r2SCAN+D3(BJ) predicts that Ti4SnS10 (space group C2/m, #12) (+2.4% biaxial strain parallel to (001)) has an average volume per atom of 20.7 Å³ per atom.
r²SCAN predicts that Bi2TeO6 (space group Cmce) (at 6 GPa) has a strong optical absorption onset E_onset at 10 μm⁻¹ of 3.541 eV, a R(589 nm) of 17.21 %, a 589 nm refractive index of 2.418, an extinction coefficient k at 589 nm of 0.000, a 193 nm refractive index of 2.517 and an extinction coefficient k at 193 nm of 1.365.
MACE-MPA-0 (machine-learned potential) gives MgCdZn2O4 (space group I-42m, #121) a bulk modulus of 108 GPa.
GGA-PBEsol predicts that paramontroseite vanadium(IV) oxide (space group Pnma, #62) (biaxially strained by -2.4% in the (010) plane, cell otherwise fixed) has a density of states N(E) averaged over approximately EF ± 0.4 eV of 0.501 states/eV per atom, a spin polarisation in the vicinity of the Fermi level of 81.56 %, a maximum local spin moment of 0.759 μ_B, a strain-induced change in total energy of 7.010 meV per atom and a mean biaxial stress (tension positive) of -4.778 GPa.
PET-OMat-S (machine-learned potential) predicts that SnPb2STe2 (space group C2/m) (Immm order) has an average volume per atom of 32.0 Å³ per atom.
SOGGA predicts that C12Cl8N4S2 (space group C2/m) (remark: doubtful: it includes the strain energy of another functional's geometry) has a formation energy of 0.24 eV per atom.
r²SCAN predicts that Sr3B2O6 (space group R-3c, #167) has a GH of 29.89 GPa, a Hill-averaged Young's modulus of 80.03 GPa, a C11 of 198.8 GPa, a C12 of 105.7 GPa and a C13 of 42.09 GPa.
HSE predicts that Ca2SnO4 (space group Pbam) (+1.5% biaxial strain in the (001) plane) has a longest Ca bond length in the first coordination shell of 2.833 Å and a strain perpendicular to the (001) plane of -0.767 %.
r²SCAN gives Mn2FeNi6 (space group C2/m, #12) a magnetization M of 1.62 μB per atom.
GGA-PBEsol predicts that CoCu5Al (space group I4mm, #107) has a magnetization M of 0.22 μB per atom.
r²SCAN predicts that Pb2Zn2SeTe3 (space group P-4m2, #115) has an average volume per atom of 34.7 Å³ per atom.
N12 gives SbAl2B2As5 (space group R3m, #160) an average volume per atom of 19.8 Å³ per atom.
r²SCAN gives VRuCoSi3 (space group Pmm2) a formation energy of -0.37 eV per atom.
LDA (VWN) predicts that TiCo (space group Pm-3m, #221) (-2% biaxial strain parallel to (110)) has a density of states N(E) averaged over approximately EF ± 0.2 eV of 1.326 states/eV per atom, an average vF of 3.296 10⁵ m/s and a maximum local spin moment of 0.000 μ_B.
HSE predicts that Pb2CdSnS4 (space group R3m, #160) has a mass density of 6.584 g/cc, an average nearest-neighbour interatomic distance of 2.866 Å, a cell parameter a of 4.104 Å, a c-axis length of 40.13 Å and an average of the 6 shortest interatomic distances from the S site of 2.902 Å.
HSEsol gives Co4Al3Ga (space group P4/mmm, #123) (at 10 GPa) a calculated bandgap of 0.00 eV.
GGA-PBEsol gives CuAlS2 (copper aluminum sulfide) (space group Pmn21, #31) a bulk modulus of 83 GPa. As measured, CuAlS2 (I-42d) has a bulk modulus of 99 GPa (300 K, X-ray diffraction under pressure).
evGW0@PBEsol gives beta-InSe (space group P63/mmc) (at 2 GPa) a calculated minimum direct band gap of 1.228 eV. As measured, InSe (P63/mmc) has a band gap of 1.34 eV (as the energy of the lowest free exciton, at 17 K, by optical absorption, on a single crystal).
GGA-PBEsol predicts that BaAu2AlGa (space group Pmm2, #25) (sheared by +3.6% between the [010] and [001] axes) has a density of states N(E) averaged over approximately EF ± 0.2 eV of 0.574 states/eV per atom, a strain-induced change in total energy of 2.232 meV per atom and a stress in shear of 0.926 GPa.
r²SCAN gives Fe5PtPdNi (space group Amm2, #38) (+0.5% biaxial strain parallel to (001)) a calculated bandgap of 0.00 eV.
EAM (force field) predicts that Ni2AgCu5 (space group C2/m, #12) (-1% biaxial strain parallel to (010)) has an average volume per atom of 12.4 Å³ per atom.
r2SCAN+SOC gives YRh2B2C (space group I4/mmm, #139) (at 10 GPa) an average volume per atom of 11.7 Å³ per atom.
BEEF-vdW gives TaMoRu2Ni2Si6 (space group Cm, #8) (uniaxial strain ε = +3% along [001]) an average volume per atom of 15.3 Å³ per atom.
MACE-MPA-0 (machine-learned potential) predicts that VMnFeZn (space group F-43m) has a longitudinal wave speed cL in a polycrystal of 5.418 km/s, a polycrystalline transverse sound velocity of 2.800 km/s and a Debye temperature derived from elastic moduli of 403.3 K.
GGA-PBEsol gives AuSi4Sb2 (space group C2/m, #12) (+2% biaxial strain parallel to (001)) an average volume per atom of 21.7 Å³ per atom.
GGA-PBEsol gives MnFe11Co4Pd2Ni2 (space group I4mm) a mass density of 8.952 g/cc, an average nearest-neighbour interatomic distance of 2.443 Å, a cell parameter a of 3.867 Å, a c-axis length of 30.64 Å and an average of the 12 shortest interatomic distances from the Co site of 2.522 Å.
optB88-vdW gives Y12AlSn3 (space group P4/mmm, #123) a density of states N(E) averaged over approximately EF ± 0.4 eV of 1.257 states/eV per atom.
r2SCAN+D3(BJ)+SOC gives VWS2Se2 (space group P-3m1, #164) a calculated bandgap of 0.00 eV.
GGA-PBEsol gives Ir5Co7 (space group P3m1, #156) (remark: not the ground state) a density of states N(E) averaged over approximately EF ± 0.4 eV of 1.216 states/eV per atom, a spin polarisation in the vicinity of the Fermi level of -3.76 % and a maximum local spin moment of 1.716 μ_B.
HSE06+D3(BJ) predicts that TiWS2Se2 (space group P-3m1) has an average volume per atom of 18.5 Å³ per atom.
B1WC predicts that Ba2LaNbO6 (space group C2/m, #12) (uniaxial strain ε = +1.5% along [010]) has a calculated minimum direct band gap of 4.588 eV.
vdW-DF-cx predicts that NbHfB2 (space group Amm2, #38) (at the lattice parameters of NbMoB2) has a density of states N(E) averaged over approximately EF ± 0.2 eV of 0.353 states/eV per atom and an average vF of 5.097 10⁵ m/s.